Computed values

With r2SCAN meta-GGA, we obtain for an In atom occupying a Sn lattice site in ordered Sn0.25Ge0.75 (P-6m2) (12.5% In doping) a lattice constant a of 4.166 Å, a lattice constant c of 13.73 Å, a mean distance from the doped site to its 4 nearest neighbours of 2.636 Å and a change in volume per atom of -0.098 %.
With GGA-PBEsol, we obtain for C49-titanium disilicide a lattice constant a of 3.517 Å, a lattice constant b of 13.35 Å and a lattice constant c of 3.557 Å. Measurements on TiSi2 (Cmcm) find a = 3.55, b = 13.49, c = 3.55 Å (film, X-ray diffraction, on the paper's own axes).
With PBE+D3(BJ), we obtain for an As atom occupying a Se lattice site in ordered WS1.75Se0.25 (P3m1) (1 of 4 replaced) a lattice constant a of 3.170 Å, a lattice constant c of 24.36 Å, a mean distance from the doped site to its 3 nearest neighbours of 2.554 Å and a change in volume per atom of -0.305 %.
Calculations on ordered In0.5Ga0.5S0.75Te0.25 (Cm) with PBE+D3(BJ) yield a lattice constant a of 16.74 Å, a lattice constant b of 3.851 Å, a lattice constant c of 13.31 Å, a density of 4.603 g/cm³, a mean distance to the nearest neighbour of 2.460 Å and a β of the conventional cell of 94.58 °.
With GGA-PBEsol, we obtain for a Ga atom occupying a Si lattice site in hafnium orthosilicate (Cmmm) (1 of 4 replaced) a lattice constant a of 6.387 Å, a lattice constant b of 6.516 Å, a lattice constant c of 2.999 Å, a mean distance from the doped site to its 6 nearest neighbours of 2.035 Å and a change in volume per atom of 2.981 %.
With r2SCAN meta-GGA, we obtain for a Si atom occupying a Sb lattice site (site 2 of 2) in ordered GaAs0.5Sb0.5 (R3m) (1 of 8 replaced) a lattice constant a of 4.135 Å, a lattice constant c of 40.91 Å, a mean distance from the doped site to its 4 nearest neighbours of 2.392 Å and a change in volume per atom of -2.138 %.
With GGA-PBEsol, we obtain for ZrReSi (P-62m) a lattice constant a of 6.936 Å, a lattice constant c of 3.401 Å, a density of 10.74 g/cm³, a mean distance to the nearest neighbour of 2.577 Å and a shortest distance between two atoms of 2.451 Å. When it is measured, c = 3.457 Å.
With GGA-PBE, we obtain for Heusler LiAg2Sn a lattice constant a of 6.684 Å. Experiment gives it a = 6.592 Å (293 K, diffraction).
With GGA-PBEsol, we obtain for a Si atom occupying an As lattice site (site 1 of 3) in ordered MoP0.5As1.5 (Cm) (11.1% Si doping) a lattice constant a of 8.907 Å, a lattice constant b of 3.232 Å, a lattice constant c of 7.596 Å, a mean distance from the doped site to its 8 nearest neighbours of 2.716 Å and a change in volume per atom of -0.807 %.
With GGA-PBEsol, we obtain for Hf substituting for La in LaAgPb5 (P4/mmm) (1 in 4) a lattice constant a of 4.864 Å, a lattice constant c of 8.359 Å, a mean distance from the doped site to its 12 nearest neighbours of 3.363 Å and a change in volume per atom of -1.460 %.
Calculations on ordered In0.2Ga0.8P0.6As0.4 (R3m) with GGA-PBE yield a lattice constant a of 4.021 Å, a lattice constant c of 49.53 Å, a density of 4.572 g/cm³, a mean distance to the nearest neighbour of 2.440 Å and a shortest distance between two atoms of 2.389 Å.
Calculations on a S atom occupying a Se lattice site (site 2 of 3) in ordered Cd0.25Zn0.75Se0.75Te0.25 (Pmm2) (1 of 12 replaced) with GGA-PBE yield a lattice constant a of 4.197 Å, a lattice constant b of 4.204 Å, a lattice constant c of 11.92 Å, a mean distance from the doped site to its 4 nearest neighbours of 2.495 Å and a change in volume per atom of -0.894 %.